| crystal | space group | system | functional | remark | volume [Å³/atom] | experiment |
|---|---|---|---|---|---|---|
| AlPd3 | Pm-3m | - | TM | - | 14 | - |
| zinc-blende IrN | - | - | rMS-RPBEl | - | 12 | - |
| WCo$_6$ | I4/mmm | - | DFT (PBEsol) | - | 11 | - |
| Ag$_3$SO$_4$F | P$\bar{4}$3m | -3.6% biaxial strain in the (001) plane | DFT (PBEsol) | - | 13 | - |
| Pb3MoO6 | C2/m | - | HSE06 hybrid DFT | - | 16 | - |
| Sc2PdSb3 | P-4m2 | -0.75% biaxial strain in the (001) plane | SevenNet-l3i5 (machine-learned potential) | doubtful: it relaxed to a cell whose proportions differ from the given one's by over 8% | 22 | - |
| ordered Si$_{0.5}$Sn$_{0.5}$ | P3m1 | - | revTPSS | - | 27 | - |
| ordered Zr$_{0.25}$Ti$_{0.75}$Se$_2$ | R$\bar{3}$m | - | rev-vdW-DF2 | - | 23 | - |
| AgCu$_2$Al$_3$In | Amm2 | - | r2SCAN meta-GGA | - | 16 | - |
| RbNbCl6 | C2/m | - | DFT (PBEsol) | doubtful: it relaxed to a cell whose proportions differ from the given one's by over 8% | 28 | - |
| ordered Ta$_{0.5}$Nb$_{0.5}$ | Pmm2 | - | PET-OMat-S (machine-learned potential) | - | 18 | - |
| Ta$_2$Ru$_4$CoNi | P4/mmm | -1% uniaxial strain along [001] | mBEEF | - | 13 | - |
| Mg$_3$CrO$_6$ | R3 | - | optB88-vdW | - | 10 | - |
| LiSn$_2$Cl$_5$ | P1 | +2% biaxial strain in the (001) plane | DFT (PBEsol) | - | 28 | - |
| Pt$_2$AsN$_3$ | P2$_1$ | - | r2SCAN meta-GGA | - | 13 | - |
| Hf2CrSi2 | C2/m | no spin | DFT (PBEsol) | - | 16 | - |
| Fe3Si2 | R-3m | -2.25% biaxial strain in the (0001) plane | OFR2 | - | 12 | - |
| VNi3 | P63/mmc | - | DFT (PBEsol) | - | 11 | VNi3 (I4/mmm): volume 11.31 Å³/atom (diffraction) |
| W$_2$TiMoTe$_8$ | P3m1 | - | r2SCAN+rVV10 | - | 26 | - |
| AgBC$_4$PN$_3$ | R3m | - | DFT (PBEsol) | - | 20 | - |
| Y$_2$AuPd$_3$ | P4mm | - | HSE06 hybrid DFT | - | 20 | - |
| Hf$_2$N$_2$Se | P6$_3$/mmc | -1.6% biaxial strain in the (0001) plane | r2SCAN meta-GGA | - | 15 | - |
| Ag$_2$GeS$_3$ | Cc | - | DFT (PBEsol) | - | 22 | Ag2GeS3 (Cmc21): volume 22.06 Å³/atom (diffraction) |
| KNbO3 | Pm-3m | at 12 GPa | r2SCAN meta-GGA | - | 12 | KNbO3 (P4mm) at ambient pressure: volume 12.98 Å³/atom (diffraction) |